Computed values

tetragonal ZnSn$_2$CaS$_4$ in P4mm, pressurized to 2 GPa | LDA | density of states within about 0.2 eV of the Fermi level: 0.191 states/eV per atom
cubic AlRu$_2$W in Fm$\bar{3}$m, constrained to the NbRu$_2$Al lattice | optB88-vdW | density of states within about 0.2 eV of the Fermi level: 1.101 states/eV per atom | mean Fermi velocity: 2.309 10⁵ m/s
trigonal SnVS$_2$Se$_2$ in P3m1, +2% biaxial (0001) strain at constant perpendicular cell length | LDA | density of states within about 0.2 eV of the Fermi level: 0.488 states/eV per atom | spin polarisation near the Fermi level: 81.78 % | largest spin moment on one atom: 1.462 μB
TiS2 in P-3m1 | LDA (VWN) | density of states within about 0.2 eV of the Fermi level: 0.210 states/eV per atom | mean Fermi velocity: 3.591 10⁵ m/s
Pt2GeSi in P21 | LDA | density of states within about 0.2 eV of the Fermi level: 0.303 states/eV per atom
half-Heusler AuMnSb | r²SCAN (remark: not the ground state) | density of states within about 0.2 eV of the Fermi level: 0.260 states/eV per atom | mean Fermi velocity: 5.366 10⁵ m/s | spin polarisation near the Fermi level: -17.64 % | largest spin moment on one atom: 4.378 μB [experimental value: ordered moment = 4.2 μB (for Mn)]
trigonal V$_2$CaAs$_2$ in P$\bar{3}$m1 | rSCAN | density of states within about 0.2 eV of the Fermi level: 0.432 states/eV per atom
trigonal Sn$_2$S$_2$SeTe in P3m1, +3.38% shear deformation between [11$\bar{2}$0] and [1$\bar{1}$00] | SCAN | density of states within about 0.2 eV of the Fermi level: 0.213 states/eV per atom
tetragonal Co$_3$Ru$_3$MoTi in P$\bar{4}$m2 | PBE | density of states within about 0.2 eV of the Fermi level: 1.022 states/eV per atom
3R-calcium disilicide, +2.4% (0001) biaxial strain | r²SCAN | density of states within about 0.2 eV of the Fermi level: 0.195 states/eV per atom | mean Fermi velocity: 4.234 10⁵ m/s | energy relative to the unstrained cell: 12.76 meV/atom | mean in-plane stress, positive in tension: 3.674 GPa
WPt in Pmma | SCAN | density of states within about 0.2 eV of the Fermi level: 0.502 states/eV per atom | mean Fermi velocity: 4.769 10⁵ m/s
NbMoSe2Te2, sheet, +3% biaxial strain in its plane | r2SCAN+rVV10 | density of states within about 0.2 eV of the Fermi level: 0.475 states/eV per atom
cubic TaO$_2$ (tantalum dioxide) in Fm$\bar{3}$m, pressurized to 6 GPa | PBEsol | density of states within about 0.2 eV of the Fermi level: 1.329 states/eV per atom | mean Fermi velocity: 1.956 10⁵ m/s | enthalpy relative to the rutile structure: 196.3 meV/atom
orthorhombic C$_3$Ge$_3$Si$_4$ in Imm2 | PBE | density of states within about 0.2 eV of the Fermi level: 0.196 states/eV per atom
orthorhombic TaSiCSn in Pmm2 | PBE | density of states within about 0.2 eV of the Fermi level: 0.580 states/eV per atom
rhombohedral NiRuSi$_4$ in R$\bar{3}$m, pressurized to 3 GPa | PW91 | density of states within about 0.2 eV of the Fermi level: 0.344 states/eV per atom
monoclinic Si$_5$C$_3$ in Pm, pressurized to 3 GPa | SCAN | density of states within about 0.2 eV of the Fermi level: 0.220 states/eV per atom
ZrTaTi2Si4 in Pmmm | r²SCAN | density of states within about 0.2 eV of the Fermi level: 0.503 states/eV per atom
HfSTe in P63mc | PBE+D3(BJ) (remark: doubtful) | density of states within about 0.2 eV of the Fermi level: 0.281 states/eV per atom
L10 FeNi in P4/mmm, uniaxial [100] strain of +0.5% | LDA | density of states within about 0.2 eV of the Fermi level: 0.734 states/eV per atom | mean Fermi velocity: 4.010 10⁵ m/s | spin polarisation near the Fermi level: -6.54 % | largest spin moment on one atom: 2.348 μB | energy relative to the unstrained cell: 0.233 meV/atom | uniaxial stress, positive in tension: 1.651 GPa [experimental value: unstrained Fe0.5Ni0.5 (alloy, Fm-3m): ordered moment = 2.54 μB (single crystal, for Fe, 300 K, disordered, neutron scattering)]
tetragonal HgZnS$_2$ in P4/mmm | r²SCAN | density of states within about 0.2 eV of the Fermi level: 0.236 states/eV per atom | mean Fermi velocity: 6.145 10⁵ m/s
trigonal WSiC$_2$ in P3m1, -1% (0001) biaxial strain | LDA (remark: doubtful: the average over energy may be far from the value at the Fermi level itself, and can even change the other way) | density of states within about 0.2 eV of the Fermi level: 0.317 states/eV per atom
In1 O1 Pr3 in Pm-3m | r2SCAN+rVV10 | density of states within about 0.2 eV of the Fermi level: 2.199 states/eV per atom | spin polarisation near the Fermi level: 87.11 % | largest spin moment on one atom: 2.189 μB
FeB-type hafnium monosilicide | rev-vdW-DF2 | density of states within about 0.2 eV of the Fermi level: 0.221 states/eV per atom
NiAs-type niobium monosulfide | r²SCAN | density of states within about 0.2 eV of the Fermi level: 0.649 states/eV per atom | mean Fermi velocity: 5.368 10⁵ m/s
tetragonal NiY$_2$SiS$_6$ in P4/mmm | PBE | density of states within about 0.2 eV of the Fermi level: 0.368 states/eV per atom
tetragonal TiLi$_5$NAs$_2$ in P4/mmm | LDA | density of states within about 0.2 eV of the Fermi level: 0.160 states/eV per atom
cubic Ni$_2$LaCaS$_6$ in Fm$\bar{3}$m | r²SCAN | density of states within about 0.2 eV of the Fermi level: 0.576 states/eV per atom
B2 ZnY | PBEsol | density of states within about 0.2 eV of the Fermi level: 1.135 states/eV per atom | mean Fermi velocity: 2.933 10⁵ m/s
tetragonal Al$_2$NiRu in P4/mmm, -0.8% (001) biaxial strain | PBEsol+SOC | density of states within about 0.2 eV of the Fermi level: 0.356 states/eV per atom | mean Fermi velocity: 5.232 10⁵ m/s
delta-SnAu in P6$_3$/mmc | PBEsol | density of states within about 0.2 eV of the Fermi level: 0.334 states/eV per atom | mean Fermi velocity: 11.32 10⁵ m/s
Cu3Au-type Ir$_3$Ta | LDA | density of states within about 0.2 eV of the Fermi level: 0.390 states/eV per atom | mean Fermi velocity: 5.876 10⁵ m/s